Calculated properties

MgAgZnAl (F-43m, No. 216)
functional: r²SCAN
colour CIELAB (L*): 94
colour CIELAB (a*): 0.00
colour CIELAB (b*): 1
colour CIELAB (C*): 1

FeNi2ZnC (P4/mmm)
functional: r²SCAN
interband ε2 (3 eV): 11
interband ε2 (5 eV): 9.7

Y4Te7 (P-42m, No. 111)
functional: r2SCAN+rVV10
width of hyperbolic range: 1.00 eV
mean interband ε2 from 800 to 2500 nm: 1.9

Mg5PdAg2 (Pbam, No. 55)
functional: r²SCAN
states at the Fermi level: 0.32 per eV per atom

CuMnO3F (C2/m, No. 12)
functional: r2SCAN+U
formation energy: -1.4 eV/atom

NaSrBi (P-62m, No. 189)
functional: r2SCAN+rVV10
electron effective mass: 0.10 m_e

t-CPPD (Ca2P2O7·2H2O)
functional: r²SCAN
shear modulus: 29.2 GPa
Young's modulus: 73.3 GPa
Poisson ratio: 0.26
density: 2.58 g/cm³
hydrostatic bulk modulus: 48.5 GPa
universal anisotropy index: 0.71
experiment: density 2.51 g/cm³ (triclinic)

Sc3ZrSn2N2 (P3m1)
functional: r²SCAN
remark: metallic, and in good metals electrons carry most of the heat
bulk over shear modulus: 1.58
longitudinal sound speed: 6.14 km/s
transverse sound speed: 3.60 km/s
mean sound speed: 3.99 km/s
Debye temperature: 462 K
minimum lattice thermal conductivity: 1.1 W/(m K)

TlPuVO6 (C2, No. 5)
functional: r2SCAN+U
sizes of spin moments (with spin-orbit coupling, Pu): 1.54 μB
net spin moment (with spin-orbit coupling): 1.88 μB per formula unit

Cs3In(SO4)3 (R3c)
functional: r²SCAN
formation energy: -1.9 eV/atom

MnFePt14 (Amm2, No. 38)
functional: r²SCAN
volume: 15 Å³/atom

Hf3Pd2Si3 (Cmcm, No. 63)
functional: r²SCAN
resistivity times mean free path along worst axis: 30.8 ×10⁻¹⁶ Ω m²

Ca3F7 (C2/m, No. 12)
functional: r²SCAN
electrons per atom (filled shells, F 2p): 5.7
band centre from the valence band top (filled shells, F 2p): -1.23 eV

CuCoBrCl3 (P1, No. 1)
functional: r2SCAN+U+rVV10 shifted to the HSE06 gap
refractive index at long wavelengths: 1.92
electronic permittivity: 3.68
refractive index at 589 nm: 2.14
birefringence at long wavelengths: 0.177
birefringence at 589 nm: 0.248
onset of direct absorption at 1 per μm: 2.23 eV

Sr2Ir4InGe3 (P-4m2)
functional: r²SCAN
field gradient Vzz (Sr): 2.71 ×10²¹ V/m²
field gradient's asymmetry (Sr): 0.02
quadrupole coupling size (Sr): 20.0 MHz
highest NQR line (Sr): 3.33 MHz
field gradient Vzz (In): -4.73 ×10²¹ V/m²
field gradient's asymmetry (In): 0.00

WCl4 (P-1)
functional: r2SCAN+U+rVV10 shifted to the HSE06 gap
theoretical onset above band gap: 1.26 eV
onset of direct absorption at 10 per μm: 2.67 eV
direct absorption at 589 nm: 0.00 per μm
efficiency of an ideal solar cell 0.5 μm thick by direct absorption: 11.2 %

Ba2CaSb2 (Ibam, No. 72)
functional: r2SCAN+rVV10
field gradient Vzz (Ba): -7.96 ×10²¹ V/m²
field gradient's asymmetry (Ba): 0.71
quadrupole coupling size (Ba): 45.4 MHz
highest NQR line (Ba): 24.5 MHz
field gradient Vzz (Ca): 1.57 ×10²¹ V/m²
field gradient's asymmetry (Ca): 0.25

Y4IrSe2S (Imma, No. 74)
functional: r²SCAN
interband ε2 (0.5 eV): 43
interband ε2 (0.75 eV): 22
interband ε2 (1 eV): 7.4
interband ε2 (1.25 eV): 4.9
interband ε2 (1.5 eV): 4.1
interband ε2 (2 eV): 2.5

PbV2O6 (Pnma, No. 62)
functional: r²SCAN
r2SCAN gap without the coupling: 2.39 eV
experiment: band gap 2.6 eV

SnGe3S4 (Pm, No. 6)
functional: r2SCAN + spin-orbit coupling
valence spin splitting: 2 meV
conduction spin splitting: 61 meV

CaMg4Zn (Pmma, No. 51)
functional: r²SCAN
formation energy: -0.1 eV/atom

CdI3 (C2, No. 5)
functional: r2SCAN+rVV10
bulk modulus: 10 GPa

Na2LiPuBr6 (R3, No. 146)
functional: r2SCAN+U
electrons per atom (filled shells, Pu 6d): 1.9
electrons per atom (filled shells, Pu 5f): 5.2
band centre from the valence band top (filled shells, Pu 5f): -0.56 eV
electrons per atom (filled shells, Br 4p): 5.5
band centre from the valence band top (filled shells, Br 4p): -1.96 eV

Y2CuScTe5 (Cmc21)
functional: r2SCAN+rVV10
mean Bader basin volume (Y): 16.8 Å³
mean Bader basin volume (Cu): 15.1 Å³
mean Bader basin volume (Sc): 11.5 Å³
mean Bader basin volume (Te): 36.5 Å³